DFT results

[M06-SX] magnesium cyanamide (MgCN2) (space group R-3m, #166), under biaxial strain of -1.5% in the (11-20) plane: theoretical smallest direct gap = 6.056 eV
[HSE06@PBE] lead metastannate (PbSnO3) (space group P4mm, #99): theoretical smallest direct gap = 3.925 eV; vs experiment: PbSnO3 (Fd-3m): band gap 2.8 eV (powder, UV-vis diffuse reflectance)
[HSE06] Pd2Mg2TeSeO12 (space group C2, #5): theoretical smallest direct gap = 3.619 eV
[r2SCAN] LaRbSe2 (space group R-3m, #166): theoretical smallest direct gap = 2.977 eV
[HSE06+D3(BJ)] Cu4HfZrSe6 (space group Pm), +1.6% uniaxial strain along [010], other dimensions held: theoretical smallest direct gap = 1.275 eV
[GW (G0W0@r2SCAN)] MoLaN3 (space group Ama2, #40): theoretical smallest direct gap = 1.869 eV, median energy of the optical transitions = 5.911 eV
[PBEsol] lead carbonate (PbCO3) (space group Pmmn, #59): theoretical smallest direct gap = 3.599 eV; vs experiment: PbCO3 (Pnma): band gap 4.4 eV
[DD-r2SCANH] KMgIrCl6 (space group P312): theoretical smallest direct gap = 5.651 eV, median energy of the optical transitions = 12.65 eV